compound & space group & expt. & functional & remark & atomic volume [Å3/atom] \\
\hline
WPt5 & Cmmm & - & EAM (force field) & - & 15.5 \\
CeS2 (cerium disulfide) & Fm-3m & CeS2 (Pnma): volume 22.42 Å³/atom (diffraction) & DFT (r2SCAN) & - & 23.4 \\
Co2Al5 & R-3m & Co2Al5 (P63/mmc): volume 13.67 Å³/atom (diffraction) & DFT-PBEsol & - & 13.7 \\
Cs2WBr6 & Fm-3m & volume 34.34 Å³/atom (diffraction) & PET-OMAD-S (machine-learned potential) & - & 32.6 \\
ordered CdSiSb1.5As0.5 & C2 & - & DFT (r2SCAN) & - & 28.7 \\
HgZn2Te3 & P3m1 & - & DFT (r2SCAN) & - & 30.8 \\
ZrCl2Br2 & P2/c & - & r2SCAN+D3(BJ) & - & 30.4 \\
MgPdAg6 & Fmmm & - & PET-OMat-S (machine-learned potential) & - & 17.4 \\
Ru2IrNiAl4 & Pmm2 & - & mBEEF & - & 12.7 \\
Ca2PtRhSi2 & P2_1/m & - & MACE-MPA-0 (machine-learned potential) & doubtful: it relaxed to a cell whose proportions differ from the given one's by over 8% & 20.2 \\
NiGaSn2O6 & R3 & - & DFT-PBEsol & - & 11.4 \\
MgIn4GaO8 & R3m & - & DFT (r2SCAN) & - & 13.0 \\
ordered WGe0.5Si1.5 & Immm & - & SevenNet-l3i5 (machine-learned potential) & - & 14.1 \\
K2CeCuAgS4 & Cm & - & DFT (r2SCAN) & - & 23.7 \\
ordered Ba0.5Sr0.5Cd & R3m & - & PET-OMat-S (machine-learned potential) & doubtful: it relaxed to a cell whose proportions differ from the given one's by over 8% & 44.4 \\
UGe3 & Pm-3m & volume 18.60 Å³/atom (diffraction) & r2SCAN+SOC & - & 18.4 \\
Ba2HoTaO6 (barium holmium tantalate) & I4/m & - & DFT-PBEsol & - & 14.7 \\
PtPd5GeSi2 & Amm2 & - & SevenNet-l3i5 (machine-learned potential) & - & 15.0 \\
V6Cr5In & Immm & - & r2SCAN+rVV10 & - & 12.9 \\
RbAgAu2Se2 & C2/m & - & vdW-DF & doubtful: it relaxed to a cell whose proportions differ from the given one's by over 8% & 31.1 \\
BaMgZr2O6 & I-42m & - & DFT-PBEsol & - & 13.1 \\
V3C & Pnma & - & hybrid DFT (HSE06) & - & 10.7 \\
LuWN3 & R3c & - & SevenNet-0 (machine-learned potential) & - & 12.4 \\
TaW3Mo2 & P4/mmm & - & optB88-vdW & - & 16.3 \\
NaCaCoH6 & F-43m & - & DFT (r2SCAN) & - & 9.3 \\
Lu2SnGeO7 & Imma & - & DFT (r2SCAN) & - & 11.6 \\
ordered Rb2KAs0.75P0.25 & Imm2 & - & DFT (r2SCAN) & - & 40.1 \\
ZrMnIrGe & F-43m & - & hybrid DFT (HSE06) & - & 14.8 \\
ordered LaLuTeSe0.5S0.5 & P2/m & - & DFT-PBEsol & - & 26.4 \\
Ba4SnPbBi5 & Pm & - & hybrid DFT (HSE06) & - & 38.4 \\
HfZrTaTiO8 & P2 & - & SevenNet-l3i5 (machine-learned potential) & - & 13.7 \\
ordered AlP0.6Sb0.4 & Imm2 & - & DFT (r2SCAN) & - & 23.7 \\